First-principles data

ditungsten nitride (W₂N) [P6₃/mmc, No. 194] | BEEF-vdW | atomic volume 12.4 Å³ per atom
KRbS [P4₂/mmc, No. 131] | hybrid DFT (HSE06) | density 2.352 g cm⁻³ | mean distance to the closest neighbouring atom 3.299 Å | lattice parameter a 5.389 Å | c 7.618 Å | average nearest-neighbor distance at the 4-coordinate K site 3.299 Å
AlB2-type HfB2 [P6/mmm], +1.5% biaxial strain in the (10-10) plane | DFT (r2SCAN) (remark: without LO-TO splitting) | highest-frequency Γ mode without LO–TO splitting 820 cm^-1
FrYSe₂ [R3̄m, No. 166], uniaxial strain ε = +0.8% along [112̄0] | DFT (r2SCAN) | wavenumber of the lowest-lying optical phonon at the Brillouin zone centre (negative if imaginary) 47.20 cm^-1
Ti₂TaMo₃ [Cmmm, No. 65], uniaxial strain ε = +2% along [100] | r2SCAN+SOC | atomic volume 16.1 Å³ per atom
Hf₂PbGeO₈ [Cmm2, No. 35] | DFT (r2SCAN) | wavenumber of the lowest-lying optical phonon at the Brillouin zone centre (negative if imaginary) 74.55 cm^-1 | Tr(κL)/3 at 300 K 11.26 W/(m·K) | isotopically pure lattice thermal conductivity κ_pure at 300 K, averaged over x, y and z 11.30 W/(m·K)
PdInO₂ [P6₃/mmc, No. 194] | SevenNet-l3i5 (machine-learned potential) | stiffness matrix element C44 24.38 GPa | VRH Poisson's ratio 0.361 | speed of sound (longitudinal, polycrystalline) 5.007 km/s | shear sound speed (polycrystalline) 2.334 km/s | ΘD (elastic) 319.5 K
Be₂GeSiP₄ [I4̄, No. 82] | DFT (PBEsol) | atomic volume 16.9 Å³ per atom
NbVFe [Imma, No. 74], under biaxial strain of +2.4% in the (010) plane | DFT (PBEsol) | wavenumber of the lowest-lying optical phonon at the Brillouin zone centre (negative if imaginary) 113.8 cm^-1
MgCd₂HgS₄ [Pm, No. 6] | DFT (r2SCAN) | lattice parameter a 6.724 Å | unit-cell parameter b 4.141 Å | c 7.136 Å | density 4.829 g cm⁻³ | mean distance to the closest neighbouring atom 2.499 Å | lattice angle β of the conventional cell 90.04 degrees
Y₂SnAlC [P4/mmm, No. 123] | DFT (PBEsol) | stiffness matrix element C33 163.7 GPa | stiffness matrix element C44 68.58 GPa | VRH Poisson's ratio 0.267 | speed of sound (longitudinal, polycrystalline) 5.421 km/s | shear sound speed (polycrystalline) 3.055 km/s | ΘD (elastic) 374.6 K
NaCl-type gallium(II) telluride | v2-sregTM | density of states within about 0.2 eV of the Fermi energy 0.416 states/eV per atom | average Fermi velocity 10.87 10⁵ m/s
Ta₂NiSi₂ [Immm, No. 71] | SevenNet-0 (machine-learned potential) (remark: without LO-TO splitting) | highest-frequency Γ mode without LO–TO splitting 437 cm^-1
MgAuCu₂ [I4/mmm, No. 139] | hybrid DFT (HSE06) | wavenumber of the lowest-lying optical phonon at the Brillouin zone centre (negative if imaginary) 121.5 cm^-1
Al₄P₃N [P4̄3m, No. 215] | DFT (PBEsol) | Tr(κL)/3 at 300 K 43.54 W/(m·K) | isotopically pure lattice thermal conductivity κ_pure at 300 K, averaged over x, y and z 43.54 W/(m·K)
Ru₆ZnGaSn₄ [P6/mmm, No. 191] | DFT (r2SCAN) (remark: doubtful) | atomic volume 19.0 Å³ per atom
Sc₂GeSb [R3̄m, No. 166], fixed Sc₂SnSb cell | hybrid DFT (HSE06) | density of states within about 0.2 eV of the Fermi energy 0.444 states/eV per atom | average Fermi velocity 5.932 10⁵ m/s
CaMgScWO₆ [Cm, No. 8] | DFT (r2SCAN) | density 5.587 g cm⁻³ | mean distance to the closest neighbouring atom 2.010 Å | lattice parameter a 9.324 Å | unit-cell parameter b 5.631 Å | c 5.356 Å | lattice angle β of the conventional cell 124.6 degrees
Ag₃In₃TeSe₅ [Cm, No. 8] | DFT (PBEsol) | atomic volume 22.4 Å³ per atom
CsInRuH₆ [P312, No. 149] | DFT (PBEsol) (remark: without LO-TO splitting) | highest-frequency Γ mode without LO–TO splitting 1960 cm^-1
L12 FePt3 [Pm-3m], +1.6% biaxial strain in the (001) plane | MEAM (force field) (remark: not the ground state) | atomic volume 14.3 Å³ per atom; vs measured: unstrained FePt3 (Pm-3m): volume = 14.42 Å³/atom (diffraction)
BaSn₂I₆ [R3̄m, No. 166] | rVV10 | harmonic mean of the directional hole effective masses 1.737 m_0 | arithmetic mean of the Voigt and Reuss shear moduli 6.72 GPa | Young's modulus E in the Hill approximation 17.65 GPa | stiffness matrix element C11 25.59 GPa | stiffness matrix element C12 11.17 GPa
PbGe₃Si [Imm2, No. 44], uniaxial strain ε = +1.5% along [010] | DFT (PBEsol) | density of states within about 0.2 eV of the Fermi energy 0.114 states/eV per atom | E_strain 1.279 meV atom⁻¹ | uniaxial stress σ (positive in tension) 1.042 GPa
ZrVMo [P3m1, No. 156] | hybrid DFT (HSE06) | density of states within about 0.2 eV of the Fermi energy 0.678 states/eV per atom | average Fermi velocity 4.701 10⁵ m/s